Within PW91, NbSiC2 [P63mc, No. 186] is found to have a density of states at the Fermi level of 0.450 states/eV per atom. Within B3LYP, OsAs2 [Pnnm, No. 58] (at the lattice parameters of FeAs2) is found to have a theoretical band gap of 1.77 eV. In the lab, unstrained OsAs2 (Pnnm) shows an optical gap of 0.9 eV (298 K, approximate, diffuse reflectance). GaAl4As5 [I-4, No. 82] was studied in AM05 (remark: doubtful), where its mean electron mass equals 0.09 electron masses. PdPb2 [I4/mcm, No. 140] (under biaxial strain of +1% in the (001) plane) was studied in DFT-PBEsol, where its volume equals 23.1 Å³ per atom. In the lab, unstrained PdPb2 (I4/mcm) shows a volume of 22.95 Å³/atom (diffraction). Within DFT (LDA), Ga4P3As [I-42m] is found to have a mean electron mass of 0.35 electron masses. MgZnSe2 [P4/mmm, No. 123] was studied in DFT-PBEsol, where its shear modulus (Hill average) equals 44.46 GPa, its Young's modulus (Hill average) equals 110.5 GPa, its elastic constant C11 equals 132.1 GPa, its elastic constant C12 equals 48.30 GPa, its elastic constant C13 equals 36.88 GPa and its elastic constant C33 equals 135.5 GPa. zinc-blende CdTe (+3% (111) biaxial strain, out-of-plane dimension fixed) was studied in DFT-HSE06, where its theoretical band gap equals 1.13 eV. As measured, unstrained CdTe (F-43m) has a band gap of 1.44 eV. Within DFT-PBEsol, rock-salt LaAs [Fm-3m] is found to have a longitudinal speed of sound in a polycrystal of 4.533 km/s, a transverse speed of sound in a polycrystal of 2.607 km/s and an elastic Debye temperature of 282.1 K. Within DFT-r2SCAN, MoTi3Nb2N6 [P4/mmm] (on the lattice of HfTi3Nb2N6) is found to have a mean distance to the nearest neighbour of 2.143 Å and a mean distance from the Mo site to its 6 nearest neighbours of 2.203 Å. Within SevenNet-l3i5 (machine-learned potential), SiGe3 [P-4m2, No. 115] (under biaxial strain of +2.4% in the (001) plane) is found to have a lowest optical phonon at the zone centre (negative if imaginary) of 102.8 cm⁻¹. wurtzite SiGe [P63mc] (-1.5% uniaxial strain along [1-100]) was studied in PW91, where its energy relative to the unstrained cell equals 2.321 meV/atom and its uniaxial stress, positive in tension equals -2.217 GPa. Within DFT-PBEsol, MgCd2ZnO4 [Pm, No. 6] (under biaxial strain of +0.8% in the (100) plane) is found to have a hole mass (harmonic mean over directions) of 0.362 m_e, an energy relative to the unstrained cell of 0.531 meV/atom and a mean in-plane stress, positive in tension of 0.706 GPa. Within HSE06@PBE, SrPbF4 [P4/nmm] is found to have a theoretical smallest direct gap of 5.254 eV. Within DFT-PBEsol, Mo3Re7 [P3m1] (at 10 GPa) is found to have a density of states within about 0.2 eV of the Fermi level of 0.963 states/eV per atom. NbRu2IrO8 [Cmm2, No. 35] (-1% uniaxial deformation along [001]) was studied in DFT (LDA), where its density of states within about 0.4 eV of the Fermi level equals 0.484 states/eV per atom, its energy relative to the unstrained cell equals 0.802 meV/atom and its uniaxial stress, positive in tension equals -2.193 GPa. Cr3Si [Fm-3m, No. 225] (under biaxial strain of +3% in the (110) plane) was studied in revPBE (remark: doubtful), where its density of states within about 0.2 eV of the Fermi level equals 0.629 states/eV per atom, its mean Fermi velocity equals 2.451 10⁵ m/s, its spin polarisation near the Fermi level equals -64.75 % and its largest spin moment on one atom equals 1.458 μB.